Simulation summary

Calculations on the (001) surface of Ta3SbO9 in P21/m with r2SCAN yield an ionisation potential from a semi-local functional of 6.37 eV and an EA (semi-local DFT) of 3.52 eV.

With r2SCAN, we obtain for InTiMo2O6 in Amm2, No. 38 an elastic shear modulus of 39 GPa and a Young's modulus E of 98 GPa.

Calculations on Sc2Hf4Ta2C7 in R-3m, No. 166 with r2SCAN yield an elastic shear modulus of 127 GPa and a Young's modulus E of 314 GPa.

Calculations on Ni7Ga2O10 in P21/m, No. 11 with r2SCAN+U yield a K_0 of 202 GPa.

With r2SCAN, we obtain for Hg4Zr11N10 in R-3m, No. 166 a mean atomic volume of 14.1 Å3/atom.

In the lab, WO3 (P21/c) shows a band gap of 2.7 eV (indirect). Calculations on tungsten trioxide in I-42d, No. 122 with HSEsol yield a calculated electronic band gap of 4.17 eV.

With r2SCAN, we obtain for Yb4Al2Sb2Se3 in R-3m, No. 166 a ρ_calc of 7.05 g cm⁻³ and a cohesive energy (E_coh) of 4.00 eV atom⁻¹.

With PBEsol, we obtain for the (21-30) face of Ta6CN2 in P312, No. 149 a specific surface energy of 3.47 J/m2.

Calculations on PrFeGe2 in P-1, No. 2 with r2SCAN yield an E_f of -0.52 eV atom⁻¹.

As measured, LaPtIn (P-62m) has a band gap of 0 eV (a metal, no gap). With r2SCAN, we obtain for LaPtIn in P-62m a calculated electronic band gap of 0.00 eV.

With G0W0 with spin-orbit coupling, we obtain for CsAgZrSe2S in Cmcm, No. 63 a calculated electronic band gap of 1.50 eV.

Calculations on Y3Co7Au2 in Pmma, No. 51 with r2SCAN yield a mean atomic volume of 16.4 Å3/atom.

Calculations on InGaO3 in Pna21, No. 33 with LDA yield a K_0 of 196 GPa.

With r2SCAN, we obtain for CrZr2VN4 in P63/mmc, No. 194 a total magnetic moment per atom of 0.13 μB/atom.

With r2SCAN+rVV10, we obtain for Cs2Ta2Te3S3 in Cm a mean atomic volume of 38.1 Å3/atom.

Calculations on Mg2Ir2B in P4/mbm, No. 127 with r2SCAN yield a mean atomic volume of 14.3 Å3/atom.

With r2SCAN, we obtain for the (11-20) face of Hf5BSb3 in P63/mcm, No. 193 a workfunction of 4.24 eV.

With r2SCAN, we obtain for Hf9GeSi4 in I4/mcm a mean atomic volume of 18.6 Å3/atom.

Calculations on Li8Cd4InSn2SbTe16 in Pm, No. 6 with r2SCAN+rVV10 yield an E_f of -0.59 eV atom⁻¹.

With r2SCAN, we obtain for the (1 1 2) face of Cd2Zn4(NH2)3F9 in Cmc21, No. 36 (remark: perhaps lowered by a distortion) a specific surface energy of 0.45 J/m2.

Calculations on BaSc2Se4 in Pnma with the study of doping limits (r2SCAN, against HSE06's band edges) yield an E_pin(p-type) − E_VBM of -0.49 eV and an n-type doping limit below the CBM of -0.55 eV.

Calculations on Ta3Ir2PtAl2Sb in I-4m2, No. 119 with r2SCAN yield a calculated electronic band gap of 0.41 eV.

With HSE06, we obtain for Ba4SnO6 in R-3c, No. 167 a calculated electronic band gap of 4.13 eV.

With r2SCAN, we obtain for InAlCl4 in C2/c, No. 15 an E_f of -1.56 eV atom⁻¹.

Calculations on KNa13Ra7Ba14Hg7As14S14 in P3, No. 143 with r2SCAN yield an E_f of -1.37 eV atom⁻¹.

Calculations on Mg3Si4O10(O2) in P-1, No. 2 with r2SCAN+rVV10 yield a total magnetic moment per atom of 0.00 μB/atom.

With r2SCAN, we obtain for InNbO3 in Pm-3m a calculated electronic band gap of 0.00 eV.

With r2SCAN, we obtain for ScZr3C3Sb in P63mc, No. 186 a total magnetic moment per atom of 0.00 μB/atom.

Calculations on Sc15Co16Ni17 in F-43m with r2SCAN yield a total magnetic moment per atom of 0.45 μB/atom.

With r2SCAN, we obtain for MnRu2Te in Fm-3m, No. 225 an E_f of 0.00 eV atom⁻¹.

With r2SCAN, we obtain for CrTi5N6 in C2/m, No. 12 a mean atomic volume of 9.4 Å3/atom.

Calculations on CuMg4Zn12Be2AlTe20 in P1 with r2SCAN yield an elastic shear modulus of 23 GPa and a Young's modulus E of 59 GPa.